[PBEsol] hexagonal GaYO3 [No. 185], Cd dopant on a Ga site (Cd_Ga), 1 in every 6 substituted: cell spin magnetic moment = 1 μ_B, maximum local spin moment = 0.166 μ_B
[PBEsol+DMFT] Al6Cu2Ni3Co [No. 99]: largest long-lived d-shell local moment in the paramagnetic state = 0.295 μ_B, largest instantaneous d-electron local moment = 1.332 μ_B
[HSE06] Ag4Zn2Al [Cmmm], Si substituting for Al, 1 in 4 (remark: doubtful): ΔE_sub = 0.64 eV
[SevenNet-l3i5 (machine-learned potential)] LaPtInGa2 [P4/nmm], neutral Pt vacancy, 30-atom cell, from the pure elements: defect formation enthalpy ΔHf = 1.33 eV
[r²SCAN] Ag2Pd5Sc (100) [No. 139], 8.0 Å thick film: computed energy gap = 0.00 eV
[HISS] MnC2O6 [No. 148], two-dimensional structure, 2-layer stack: computed energy gap = 3.90 eV
[MS0] Bi2Se3 [No. 167]: computed largest energy gap near the Fermi level = 0.712 eV, computed ε(lowest unoccupied) − ε(highest occupied) = 0.712 eV [expt.: Bi2Se3 (R-3m): optical gap 0.29 eV (295 K, onset of interband absorption in infrared transmittance)]
[PBEsol] SnPb4STe4 (010) [No. 8], 9.1 Å thick film: ionization potential (IP) = 4.69 eV